First-principles data

Task: estimate the r2SCAN+rVV10 result for the (110) surface of CoNiZnGe (F-43m) (4.0 Å film).
Answer: calculated bandgap 0.00 eV

Task: estimate the HSE06+D3 result for Y2O2BrI (P4mm, No. 99).
Answer: calculated bandgap 4.51 eV

Task: estimate the HSE result for a (11-20)-oriented surface of Sr3Ca5 (R-3m, No. 166) (6.0 Å thick film).
Answer: calculated bandgap 0.00 eV

Measurements on bulk CuAlSe2 (I-42d) find a band gap of 2.7 eV.
Task: estimate the r2SCAN+D3(BJ) result for a (101)-oriented surface of copper aluminium diselenide (P42/m, No. 84) (4.2 Å thick film).
Answer: calculated bandgap 1.83 eV

Task: estimate the LDA result for the (100) surface of IrNi4 (I4/m) (8.4 Å film).
Answer: calculated bandgap 0.00 eV

Q: What does HSE give for Si4As3NO2 (P1, No. 1)?
A: The calculated bandgap is 2.09 eV.

Task: estimate the GGA-PBEsol result for Al3BP4 (Cm, No. 8).
Answer: calculated bandgap 0.94 eV

Q: What does HSE give for a (010)-oriented surface of YAlN2 (Pna21, No. 33) (3.5 Å thick film)?
A: The calculated bandgap is 2.50 eV.

Task: estimate the GGA-PBEsol result for the (110) surface of Co3Al (Fm-3m) (7.9 Å film).
Answer: calculated bandgap 0.00 eV

Q: What does r²SCAN give for Hf3Se (Cmcm, No. 63)?
A: The calculated bandgap is 0.00 eV.

Task: estimate the GW (G₀W₀@r2SCAN) result for Pb3SnTeSSe2 (C2/m, No. 12).
Answer: calculated bandgap 0.39 eV

Task: estimate the r²SCAN result for HfZr2Co3 (P-3m1).
Answer: calculated bandgap 0.00 eV

Q: What does HSE give for MgPbSSe (P2/m, No. 10)?
A: The calculated bandgap is 1.22 eV.

Q: What does HSE06+D3(BJ) give for a sheet of HfPtSe3Te (Cm, No. 8) (1 ML)?
A: The calculated bandgap is 0.36 eV.

Task: estimate the HISS result for the (11-20) surface of Li4BaAs2 (R-3m) (11.1 Å film).
Answer: calculated bandgap 1.67 eV

Task: estimate the HISS result for the (0001) surface of Fe3Ni (R-3m) (4.8 Å film).
Answer: calculated bandgap 0.00 eV

Task: estimate the HSE result for a (100)-oriented surface of ScNb2Si2 (P4/mbm, No. 127) (17.1 Å thick film).
Answer: calculated bandgap 0.00 eV

Task: estimate the HSE result for a (10-10)-oriented surface of Rh3Sn (P63/mmc, No. 194) (4.8 Å thick film).
Answer: calculated bandgap 0.00 eV

Task: estimate the r2SCAN+SOC result for the (110) surface of TaNbW2 (P4/mmm) (9.1 Å film).
Answer: calculated bandgap 0.00 eV

Q: What does HISS give for Ru4NiSi5 (C2/m, No. 12)?
A: The calculated bandgap is 0.00 eV.

Q: What does GGA-PBEsol give for the (100) surface of Ti4N3 (I4/mmm) (6.3 Å film)?
A: The calculated bandgap is 0.00 eV.

Q: What does HSE give for BaCrS2 (P4/nmm, No. 129) (remark: doubtful)?
A: The calculated bandgap is 0.97 eV.

Task: estimate the HSEsol result for Co2ZnGe (P4/mmm, No. 123).
Answer: calculated bandgap 0.00 eV

Q: What does HLE16 give for MgTaRuIr (F-43m, No. 216)?
A: The calculated bandgap is 0.00 eV.

Task: estimate the HSE result for a (001) film of HfVO4 (about 10 Å thick ({110} on the underlying tetragonal axes)) (remark: doubtful).
Answer: calculated bandgap 1.42 eV

Q: What does r2SCAN+SOC give for BaSrPd2Pb6 (Amm2, No. 38)?
A: The calculated bandgap is 0.00 eV.

Experimentally, bulk CdAs2 (I4122) has a band gap of 1.0 eV (298 K).
Q: What does HSE give for the (010) surface of CdAs2 (P21/c) (8.0 Å film)?
A: The calculated bandgap is 0.81 eV.

Q: What does HSEsol give for the (100) surface of Ag5F4Br (I4/m) (3.9 Å film)?
A: The calculated bandgap is 2.31 eV.

Q: What does r²SCAN give for a (010) film of NiAgSe3 (slab thickness of about 12 Å, indexed in the ordered cell, Se atoms nearest the surface replaced with S)?
A: The calculated bandgap is 0.00 eV.

Task: estimate the HISS result for La5NS4 (I4/mmm, No. 139).
Answer: calculated bandgap 0.00 eV

Experimentally, Nd2O2S (P-3m1) has an optical gap of 4.28 eV (at an unstated temperature).
Q: What does r²SCAN give for Nd2O2S (P-3m1) (remark: doubtful: the cell isn't fully relaxed)?
A: The calculated bandgap is 1.44 eV.

Q: What does HSE give for In3AlN3P (Cm, No. 8)?
A: The calculated bandgap is 1.04 eV.